Simulation summary

Formula, Space group, System, Method, Result, observed
tetragonal SiSe₂, I4̄2d, +2.4% biaxial strain in the (001) plane, r2SCAN, min. optical phonon freq. at Γ (imag. as negative) 69.72 cm^-1; Tr(κL)/3 at 300 K 6.957 W m-1 K-1; in-plane (⊥ c) lattice thermal conductivity at 300 K 6.700 W m-1 K-1; lattice thermal conductivity parallel to c (300 K) 7.470 W m-1 K-1; isotropic average of the lattice thermal conductivity tensor at 300 K in the absence of isotopic disorder 7.292 W m-1 K-1, -
triclinic ordered ZnSn₀.₅Si₀.₅SbP, P1, -, r2SCAN, CBM effective mass 0.32 m₀, -
orthorhombic ordered In₀.₈Ga₀.₂N, Imm2, -, HSE06, calculated minimum direct band gap 0.807 eV, "In0.8Ga0.2N (alloy, P63mc): band gap 0.98 eV (film, 10 K, photoluminescence)"
CsLiCdS2, I-4m2, -, LAK, volume per atom 27 Å³/atom, -
Mn₂AlB₂ MAB phase, -, +1% uniaxial strain along [100], HSE06, calculated band gap 0.0 eV, "unstrained Mn2AlB2 (Cmmm): band gap 0 eV (metallic, no gap)"
c-BP, -, -1% uniaxial strain along [110], PBEsol, volume per atom 11 Å³/atom, unstrained BP (F-43m): volume 11.77 Å³/atom (diffraction)
hexagonal SrAgBi, P6̄m2, -, PBEsol, volume per atom 30 Å³/atom, SrAgBi (P63/mmc): volume 29.10 Å³/atom (diffraction)
triclinic Ag₂HgBr₂I₂, P1, +0.75% biaxial strain in the (010) plane, AM05, volume per atom 35 Å³/atom, -